PET-OMat-S (machine-learned potential) run on WMo3N4 [C2/m] finished: shear modulus (Hill average) = 216.4 GPa, Young's modulus (Hill average) = 537.5 GPa, Poisson's ratio (Hill average) = 0.242, longitudinal speed of sound in a polycrystal = 7.651 km/s, transverse speed of sound in a polycrystal = 4.463 km/s, elastic Debye temperature = 682.2 K
revPBE run on BaTaO3 [Pm-3m] finished: Poisson's ratio (Hill average) = 0.272, longitudinal speed of sound in a polycrystal = 5.782 km/s, transverse speed of sound in a polycrystal = 3.238 km/s, elastic Debye temperature = 443.0 K
DFT (PBE) run on YMn2O4 [I4_1/a] (remark: not the ground state) finished: volume = 11.4 Å³/atom
MACE-MPA-0 (machine-learned potential) run on MoP [I4_1md], on the lattice of TaP (remark: without LO-TO splitting) finished: highest zone-center phonon frequency = 281 cm-1; vs measured: unstrained MoP (P-6m2): highest zone-centre phonon 409 cm⁻¹ (single crystal, Raman at room temperature)
PET-OMAD-S (machine-learned potential) run on Sc3GaGe [Pm-3m] finished: longitudinal speed of sound in a polycrystal = 5.571 km/s, transverse speed of sound in a polycrystal = 3.239 km/s, elastic Debye temperature = 369.1 K
DFT (r2SCAN) run on Pb2TeS [R-3m], +3% biaxial strain in the (0001) plane finished: energy relative to the unstrained cell = 11.73 meV/atom, mean in-plane stress, positive in tension = 2.017 GPa
DFT (PBEsol) run on KFe2BiAs [I4mm], +1.5% biaxial strain in the (100) plane finished: volume = 21.3 Å³/atom
PBE0@PBE run on Ge4Te3S, nanosheet finished: electron affinity = 2.90 eV
DFT (PBE) run on Al3V3N8 [R-3m] finished: lattice constant a = 5.817 Å, lattice constant c = 14.08 Å, density = 4.175 g/cm³, mean distance to the nearest neighbour = 1.882 Å
DFT (PBEsol) run on Ge3Si [P-4m2] finished: lowest optical phonon at the zone centre (negative if imaginary) = 81.27 cm⁻¹
DFT (r2SCAN) run on γ-Ca2SiO4 [Pnma], -4.5% biaxial strain in the (001) plane, other dimensions held finished: hole mass (harmonic mean over directions) = 3.266 m_e, energy relative to the unstrained cell = 43.92 meV/atom, mean in-plane stress, positive in tension = -12.09 GPa
MEAM (force field) run on MnFe2Co3 [Cmmm] finished: shear modulus (Hill average) = 68.80 GPa, Young's modulus (Hill average) = 185.3 GPa, Poisson's ratio (Hill average) = 0.347, longitudinal speed of sound in a polycrystal = 5.972 km/s, transverse speed of sound in a polycrystal = 2.893 km/s, elastic Debye temperature = 428.1 K
DFT (PBEsol) run on BaIn2Al2 [Imm2] finished: density of states within about 0.2 eV of the Fermi level = 0.273 states/eV per atom
r2SCAN+rVV10 run on Ti4PtNi3Si4 [Pm], +2.4% biaxial strain in the (001) plane, other dimensions held (remark: doubtful: the average over energy may be far from the value at the Fermi level itself, and can even change the other way) finished: density of states within about 0.4 eV of the Fermi level = 0.501 states/eV per atom
MACE-MPA-0 (machine-learned potential) run on NaTaO3 [R3c] finished: lowest optical phonon at the zone centre (negative if imaginary) = 69.24 cm⁻¹
DFT (PBE) run on Cu3In2AlO6 [C2/m], +4.5% uniaxial strain along [001], other dimensions held (remark: doubtful) finished: hole mass (harmonic mean over directions) = 1.873 m_e, energy relative to the unstrained cell = 18.62 meV/atom
PW91 run on SiSn [Imm2] finished: volume = 28.3 Å³/atom
DFT (PBE) run on SrCo2P2 [I4/mmm], +1.6% uniaxial strain along [001], other dimensions held finished: density of states within about 0.2 eV of the Fermi level = 0.710 states/eV per atom, spin polarisation near the Fermi level = 33.08 %, largest spin moment on one atom = 0.326 μB
WC run on AuCuGe2 [P-3m1] finished: density of states within about 0.2 eV of the Fermi level = 0.351 states/eV per atom, mean Fermi velocity = 10.07 10⁵ m/s
DFT (PBE) run on Ge3Si3N8 [P-6], +2.4% biaxial strain in the (11-20) plane finished: volume = 12.1 Å³/atom
SevenNet-0 (machine-learned potential) run on Ag2ClBr [R-3m] finished: elastic constant C44 = 4.27 GPa, Poisson's ratio (Hill average) = 0.447, longitudinal speed of sound in a polycrystal = 2.873 km/s, transverse speed of sound in a polycrystal = 0.890 km/s, elastic Debye temperature = 105.0 K
DFT (PBE) run on cubic SrF2 [Fm-3m], +1% biaxial strain in the (110) plane, other dimensions held finished: static dielectric constant = 8.3; vs measured: unstrained SrF2 (Fm-3m): static permittivity 6.5 (300 K, 500 Hz to 100 GHz)
DFT (r2SCAN) run on Sr3ZrIrO7 [I4mm] finished: net magnetic moment = 0.08 μB/atom
DFT-LDA run on KNa2BN2 [I4/mmm] finished: elastic constant C11 = 92.08 GPa, elastic constant C12 = 23.37 GPa, elastic constant C13 = 40.52 GPa, elastic constant C33 = 92.11 GPa, elastic constant C44 = -3.80 GPa
DFT (PBEsol) run on wurtzite BeO [P63mc], +0.5% biaxial strain in the (0001) plane finished: strain normal to the (0001) plane = -0.191 %
LAK run on Ba2ZrTiO6 [Fm-3m] (remark: doubtful) finished: hole mass (harmonic mean over directions) = 1.282 m_e
DFT (PBE) run on CuFe7C2 [P4/mmm], -1% biaxial strain in the (001) plane finished: net magnetic moment = 1.32 μB/atom
hybrid DFT (HSE06) run on WMoSe2Te2 [P3m1], at 4.5 GPa finished: calculated smallest direct gap = 1.693 eV
DFT (PBEsol) run on BaCaO2 [R-3m] finished: calculated band gap = 0.00 eV
DFT-LDA run on zincblende SiGe finished: volume = 20.6 Å³/atom
HSEsol run on MnZnSb2O7 [C2], +1.6% uniaxial strain along [010] finished: largest spin moment on one atom = 4.570 μB
DFT (PBE) run on Na2Re2AsP [P4mm], +3% biaxial strain in the (001) plane finished: calculated band gap = 0.00 eV